Computed values

Calculations on wurtzite-stannite MgCu2SiS4 with optB86b-vdW yield a theoretical largest spacing between adjacent energy levels near the Fermi level of 1.756 eV and a theoretical E_gap (HOMO-LUMO) of 1.756 eV. Experimentally, MgCu2SiS4 (Pmn21) has a band gap of 3.2 eV (powder, UV/Vis/NIR diffuse reflectance).
With r²SCAN, we obtain for a neutral tellurium-on-bromine antisite in Tl5Te2Br (space group I4/mcm, #140) (32-atom cell) a theoretical largest spacing between adjacent energy levels near the Fermi level of 0.595 eV and a theoretical E_gap (HOMO-LUMO) of 0.000 eV.
With r²SCAN, we obtain for TaVO5 (space group Pnma, #62) a theoretical largest spacing between adjacent energy levels near the Fermi level of 2.505 eV and a theoretical E_gap (HOMO-LUMO) of 2.505 eV.
With HSE06, we obtain for hydrogen replacing oxygen (3-fold site) in InGaZnO4 (IGZO) (space group Cmcm, #63) (12.5% H) a theoretical largest spacing between adjacent energy levels near the Fermi level of 2.965 eV and a theoretical E_gap (HOMO-LUMO) of 0.000 eV. When undoped InGaZnO4 (R-3m) is measured, the band gap is 3.5 eV (single crystal).